First-principles data

Crystal  Space group  Case  Theory  Remark  Result  measured
MgO5Zn4  R3m, #160  -  SevenNet-0 (machine-learned potential)  -  lowest optical-branch frequency at the BZ center (negative for an imaginary mode) 56.87 cm⁻¹  -
Cd3In3Y2  P-6m2, #187  -  PET-OMat-S (machine-learned potential)  -  lowest optical-branch frequency at the BZ center (negative for an imaginary mode) -47.75 cm⁻¹  -
As2In3Sb  P3m1, #156  -  PET-OMat-S (machine-learned potential)  -  Voigt–Reuss–Hill shear modulus 19.90 GPa; aggregate Young's modulus Y (VRH) 51.58 GPa; second-order elastic constant C11 70.93 GPa; second-order elastic constant C12 28.16 GPa; second-order elastic constant C13 24.69 GPa; second-order elastic constant C33 82.34 GPa  -
MnS  R-3m  -  RPBE  -  total magnetic moment per atom 0.00 Bohr magnetons per atom  -
As2In4PSb  Amm2, #38  -  PBE+D3(BJ)  -  formation enthalpy -0.11 eV atom⁻¹  -
Cr2In  I4/mmm, #139  -  LDA  without LO-TO splitting  highest Γ-point phonon frequency 355 cm⁻¹  -
HfPtTe6V  P3m1, #156  under biaxial strain of +1.5% in the (0001) plane  PBE+D3(BJ)  -  out-of-plane strain normal to (0001) -1.201 %  -
C4Ta3Ti  Cmmm, #65  -  PET-MAD-S 1.6 (machine-learned potential)  -  atomic volume 10.9 Å³ per atom  -
HfO6PbSrZr  I-4, #82  -  LDA  -  calculated minimum direct band gap 3.383 eV  -
Ag2CuSn  Pm, #6  under biaxial strain of -1.2% in the (001) plane  SevenNet-0 (machine-learned potential)  -  atomic volume 17.8 Å³ per atom  -
wurtzite CdTe  P63mc, #186  -  HSE  -  calculated bandgap 1.62 eV  CdTe (P63mc): band gap 1.47 eV (film, UV-Vis absorption)
Mg3Zn2O5  R-3m  -  MACE-MPA-0+D3(BJ) (machine-learned potential)  -  atomic volume 9.6 Å³ per atom  -